Simulation summary

Calculations on YOBr [P4/nmm] with r2SCAN+rVV10 yield a volume of 20.1 Å³/atom. With r2SCAN+D4, we obtain for ZnAs2O3Cl2 [P212121] a calculated band gap of 4.40 eV. With r²SCAN, we obtain for orthorhombic NaTiO(BO3) [#62] a density of 3.16 g/cm³, an energy above competing phases of 42 meV/atom and a cohesive energy of 6.12 eV/atom. Calculations on monoclinic LiYCu4Te4 [#10] with r2SCAN+rVV10 yield an energy of formation of -0.58 eV/atom. Calculations on cubic antiperovskite Mg3SbN with r²SCAN yield a density of 4.23 g/cm³, an energy above competing phases of -37 meV/atom and a cohesive energy of 3.25 eV/atom. With r²SCAN, we obtain for orthorhombic BiOF [#57] a volume of 14.7 Å³/atom. In the lab, BiOF (P4/nmm) shows a volume of 14.57 Å³/atom (diffraction). Calculations on MgPtSi [P213] with r²SCAN yield a net moment of 0.00 μB/atom. With Boltzmann equation in PET-MAD, on a structure that the potential relaxed and DFT didn't, we obtain for tetragonal ordered PtSe0.5S0.5 [#115] (temperature: 300) a mean lattice thermal conductivity at 300 K by the Boltzmann equation in a learned potential of 47.01 W/(m K), a lattice thermal conductivity in its best direction at 300 K by the Boltzmann equation in a learned potential of 50.68 W/(m K), a lattice thermal conductivity in its worst direction at 300 K by the Boltzmann equation in a learned potential of 39.68 W/(m K), a ratio of the best direction's lattice thermal conductivity to the worst's at 300 K by the Boltzmann equation in a learned potential of 1.28, a mean lattice thermal conductivity with one isotope of each element at 300 K by the Boltzmann equation in a learned potential of 48.04 W/(m K) and a mean width of the phonons, as a share of their frequency, at 300 K by the Boltzmann equation in a learned potential of 0.3 %. Calculations on trigonal ordered Na0.5Li0.5CdSb [#156] with r²SCAN yield a volume of 25.2 Å³/atom. With r²SCAN, we obtain for CuAl2-type TiN2 a net moment of 0.00 μB/atom. With r²SCAN, we obtain for LiCuAl5 [P4/mmm] an energy above competing phases of 40 meV/atom and a states at Fermi level of 0.30 per eV per atom. Calculations on TlYO [P-3m1] with a learned potential, which relaxed it where DFT didn't yield a volume, as a learned potential alone relaxes it of 20.70 Å³ per atom, a formation energy, as a learned potential alone relaxes it of -2.183 eV per atom and an energy above rivals, as a learned potential alone relaxes it of 200 meV per atom. Calculations on orthorhombic Ba3Pb2Br10 [#62] with HSE06 yield a calculated band gap of 4.54 eV. Calculations on triclinic Tc5ZnGa3Si6 [#2] with r²SCAN yield an energy of formation of -0.46 eV/atom. With r2SCAN+rVV10, we obtain for Na3OCl [Pm-3m] a volume of 17.6 Å³/atom. Experiment gives it a volume of 18.18 Å³/atom (diffraction). Calculations on tetragonal Li2AgAl5 [#123] with r²SCAN yield a volume of 16.1 Å³/atom.